Computed values

Formula; Space group; Case; Functional; Remark; Result; observed
W2CuAl5; P4/mmm; -; PBEsol; -; D(E) averaged from about 0.2 eV below to about 0.2 eV above EF 0.119 states/eV per atom; -
C2Ge3Si; No. 156; -; rVV10; -; D(E) averaged from about 0.2 eV below to about 0.2 eV above EF 0.283 states/eV per atom; -
AlZr2; No. 140; -1% (001) biaxial strain; WC; -; D(E) averaged from about 0.2 eV below to about 0.2 eV above EF 1.084 states/eV per atom; -
Al2Re; No. 164; -; RPBE; -; "D(E) averaged from about 0.2 eV below to about 0.2 eV above EF 0.243 states/eV per atom; average Fermi velocity 7.947 10⁵ m/s; elastic stiffness constant C11 314.8 GPa; elastic stiffness constant C12 109.2 GPa; elastic stiffness constant C13 80.59 GPa; elastic stiffness constant C33 412.4 GPa"; -
GeO6OsSr2; No. 225; -; revPBE; -; "D(E) averaged from about 0.2 eV below to about 0.2 eV above EF 0.391 states/eV per atom; spin polarization near the Fermi level -78.89 %; highest spin moment of any atom 1.446 μ_B"; -
L12 Fe3Pt; -; -; PBE; -; "D(E) averaged from about 0.2 eV below to about 0.2 eV above EF 1.076 states/eV per atom; average Fermi velocity 2.928 10⁵ m/s; spin polarization near the Fermi level -63.84 %; highest spin moment of any atom 2.694 μ_B"; ordered moment 2.7 μB (ordered fcc, for Fe)
Au; Fm-3m; -; PW91; -; "D(E) averaged from about 0.2 eV below to about 0.2 eV above EF 0.281 states/eV per atom; average Fermi velocity 13.52 10⁵ m/s; Drude plasma energy ħω_p averaged over directions 8.988 eV; mean ρ0 × λ over crystal directions 8.347 10⁻¹⁶ Ω m²"; plasma energy 8.7 eV
PbSnCdTe3; I4mm; -; RPBE; -; D(E) averaged from about 0.2 eV below to about 0.2 eV above EF 0.133 states/eV per atom; -
AlSi3Ti4; No. 6; -2.4% (010) biaxial strain; PBE; -; D(E) averaged from about 0.2 eV below to about 0.2 eV above EF 0.527 states/eV per atom; -
Ta2CrC3; Immm; -1% biaxial strain in the (001) plane; PBEsol; -; "D(E) averaged from about 0.2 eV below to about 0.2 eV above EF 0.395 states/eV per atom; spin polarization near the Fermi level 21.01 %; highest spin moment of any atom 1.989 μ_B; elastic strain energy 4.272 meV/atom; average in-plane stress (σxx + σyy)/2 (tensile > 0) -6.529 GPa"; -
CaCdGa2Pd; No. 129; -; PBEsol; doubtful; D(E) averaged from about 0.2 eV below to about 0.2 eV above EF 0.427 states/eV per atom; -
Cd2SeTe; P4/mmm; -; MS2; -; "D(E) averaged from about 0.2 eV below to about 0.2 eV above EF 0.310 states/eV per atom; average Fermi velocity 4.448 10⁵ m/s"; -
L11 CuNi; -; -; optB86b-vdW; -; "D(E) averaged from about 0.2 eV below to about 0.2 eV above EF 0.839 states/eV per atom; average Fermi velocity 3.531 10⁵ m/s"; -
NbS4V; -; nanosheet; PBE; -; "D(E) averaged from about 0.2 eV below to about 0.2 eV above EF 0.428 states/eV per atom; spin polarization near the Fermi level -28.66 %; highest spin moment of any atom 1.015 μ_B"; -
F6Na2V; No. 164; -; PBE; doubtful: the average over energy may be far from the value at the Fermi level itself, and can even change the other way; D(E) averaged from about 0.2 eV below to about 0.2 eV above EF 0.602 states/eV per atom; -
CoFe; No. 187; under +2.25% shear between [0001] and [11-20]; PBEsol; not the ground state; "D(E) averaged from about 0.2 eV below to about 0.2 eV above EF 1.542 states/eV per atom; spin polarization near the Fermi level -61.36 %; highest spin moment of any atom 2.427 μ_B"; unstrained CoFe (Pm-3m): ordered moment 2.9 μB (for Fe, ordered alloy, neutron diffraction and magnetometer)
FeO; Fm-3m; -0.5% biaxial strain in the (001) plane; LAK; -; "D(E) averaged from about 0.2 eV below to about 0.2 eV above EF 0.564 states/eV per atom; average Fermi velocity 3.537 10⁵ m/s; spin polarization near the Fermi level -99.98 %; highest spin moment of any atom 3.695 μ_B"; FeO (Fm-3m): ordered moment 4.03 μB (for Fe, for the composition Fe₀.₉₉O, at 8 K, by neutron diffraction, on a powder)
Ag2Cd; I4/mmm; +1.5% biaxial strain in the (001) plane; PBE; -; D(E) averaged from about 0.2 eV below to about 0.2 eV above EF 0.285 states/eV per atom; -
IrNi3Si4; No. 6; -1.5% (010) biaxial strain; rSCAN; -; D(E) averaged from about 0.2 eV below to about 0.2 eV above EF 0.259 states/eV per atom; -
AgCoSi2; No. 31; -; PBE; -; D(E) averaged from about 0.2 eV below to about 0.2 eV above EF 0.440 states/eV per atom; -
Co2NbNi; No. 25; -; RPBE; -; "D(E) averaged from about 0.2 eV below to about 0.2 eV above EF 0.880 states/eV per atom; average Fermi velocity 2.812 10⁵ m/s; spin polarization near the Fermi level -37.75 %; highest spin moment of any atom 1.457 μ_B"; -
AsB3N2; No. 156; -; r²SCAN; -; D(E) averaged from about 0.2 eV below to about 0.2 eV above EF 0.073 states/eV per atom; -
C3Hf2W2; No. 166; uniaxial ε_[0001] = +1.5%, ε⊥ = 0; PBE; -; "D(E) averaged from about 0.2 eV below to about 0.2 eV above EF 0.487 states/eV per atom; elastic strain energy 3.196 meV/atom; longitudinal stress in uniaxial tension (+) or compression (−) 5.212 GPa"; -
CsCl-type RuTa; -; -; LDA; -; "D(E) averaged from about 0.2 eV below to about 0.2 eV above EF 1.563 states/eV per atom; average Fermi velocity 3.344 10⁵ m/s"; -